At the Stillinger-Weber (force field) level, α-GaN (+6.75% shear strain between [1-100] and [11-20]) (remark: without LO-TO splitting) shows a highest-frequency Γ mode without LO–TO splitting of 867 cm^-1. Measurements on unstrained GaN (P63mc) find a highest zone-centre phonon of 692 cm⁻¹ (300 K, inelastic x-ray scattering). At the PBEsol level, Eu2FeH6 (Fm-3m) (-0.5% biaxial strain in the (001) plane) (remark: without LO-TO splitting) shows a highest-frequency Γ mode without LO–TO splitting of 1599 cm^-1. At the rVV10 level, monoclinic AsCl4Sb3Te4 (Cm) (remark: without LO-TO splitting) shows a highest-frequency Γ mode without LO–TO splitting of 197 cm^-1. At the r²SCAN level, hexagonal CoGeTi (P-62m) (+1.2% biaxial strain in the (0001) plane) (remark: doubtful; without LO-TO splitting) shows a highest-frequency Γ mode without LO–TO splitting of 312 cm^-1. At the PET-MAD-S 1.6 (machine-learned potential) level, monoclinic KLa2NbO6 (C2/m) (+2% biaxial strain in the (001) plane) (remark: without LO-TO splitting) shows a highest-frequency Γ mode without LO–TO splitting of 760 cm^-1. According to PET-OMat-S (machine-learned potential), rhombohedral CdCu3O4 (R3m) (remark: without LO-TO splitting) has a highest-frequency Γ mode without LO–TO splitting of 483 cm^-1. According to PET-OMat-S (machine-learned potential), Li2MgHgN2 (R3m) (remark: without LO-TO splitting) has a highest-frequency Γ mode without LO–TO splitting of 518 cm^-1. At the MACE-MPA-0 (machine-learned potential) level, tetragonal GePbTe4 (I422) (+1% biaxial strain in the (001) plane) (remark: without LO-TO splitting) shows a highest-frequency Γ mode without LO–TO splitting of 144 cm^-1. At the PBEsol level, orthorhombic Al2B3N5 (Imm2) (at 9 GPa) (remark: without LO-TO splitting) shows a highest-frequency Γ mode without LO–TO splitting of 1066 cm^-1. According to r²SCAN, Sr3Al2O6 (I4/mmm) (remark: without LO-TO splitting) has a highest-frequency Γ mode without LO–TO splitting of 741 cm^-1. At the PET-OMat-S (machine-learned potential) level, rhombohedral Al2Ga2N5Sc (R3m) (+1% biaxial strain in the (0001) plane) (remark: without LO-TO splitting) shows a highest-frequency Γ mode without LO–TO splitting of 751 cm^-1. According to optB88-vdW, CrB-type BV (remark: without LO-TO splitting) has a highest-frequency Γ mode without LO–TO splitting of 747 cm^-1.